Computed values

AuZn2Ge (P4/mmm, No. 123) by DFT-PBEsol -> atomic volume 16.0 A^3/atom
L12 AlCo3 by PET-OMat-S (machine-learned potential) -> atomic volume 11.4 A^3/atom
CrFe2Ni9 (P4/mmm, No. 123) by DFT-r2SCAN -> atomic volume 10.9 A^3/atom
Ti2TaNbRu2Al10 (I4/mmm, No. 139) by HISS -> atomic volume 15.1 A^3/atom
InGaB2As4 (P1), +0.75% biaxial strain in the (001) plane by SevenNet-0+D3(BJ) (machine-learned potential) -> atomic volume 18.3 A^3/atom
Ga4AlInN6 (R3), -1% biaxial strain in the (11-20) plane by DFT-r2SCAN -> atomic volume 11.7 A^3/atom
Hf3ZrC2 (R-3m, No. 166) by DFT-r2SCAN -> atomic volume 16.5 A^3/atom
TiPd3 (Pmmn), -1.5% biaxial strain in the (001) plane by MEAM (force field) -> atomic volume 14.7 A^3/atom; vs experimental value: unstrained TiPd3 (Pm-3m): volume 13.94 Å³/atom (diffraction)
NaInGeS4 (I-4, No. 82) by PBEsol+D3 -> atomic volume 24.9 A^3/atom
MgY2S3 (P-3m1, No. 164) by DFT-PBEsol -> atomic volume 19.5 A^3/atom
K5HCl4 (R-3m) by DFT-PBEsol -> atomic volume 29.0 A^3/atom
HfNiSi3 (P2/m, No. 10) by DFT-PBEsol -> atomic volume 14.6 A^3/atom
SnSeTe (C2/m) by DFT-PBEsol -> atomic volume 27.4 A^3/atom
InYPo2 (R-3m, No. 166) by PET-MAD-S 1.6 (machine-learned potential) -> atomic volume 36.5 A^3/atom
TiGeO4 (P-42_1m, No. 113) by MACE-MPA-0 (machine-learned potential) -> atomic volume 10.2 A^3/atom
Ag2CuIn (P3m1), at 4 GPa by DFT-r2SCAN -> atomic volume 16.8 A^3/atom
ZrCu4Mg (F-43m, No. 216) by DFT-r2SCAN -> atomic volume 14.3 A^3/atom
antiperovskite Co4N by DFT-r2SCAN -> atomic volume 10.2 A^3/atom
RbPbAs (P6_3mc, No. 186) by DFT-HSE06 -> atomic volume 35.7 A^3/atom
C7H7IN2Se (P-1, No. 2), at p = 2 GPa by rVV10 -> atomic volume 11.4 A^3/atom
Al2BN2P (P3m1) by DFT-r2SCAN -> atomic volume 11.2 A^3/atom
LaAsO4 (I41/a) by MACE-MPA-0 (machine-learned potential) -> atomic volume 13.7 A^3/atom
NiSiP2 (P-4m2), -1% biaxial strain in the (001) plane by MACE-MPA-0 (machine-learned potential) -> atomic volume 16.7 A^3/atom
wurtzite BeSe by CHGNet 0.3.0 (machine-learned potential) -> atomic volume 17.3 A^3/atom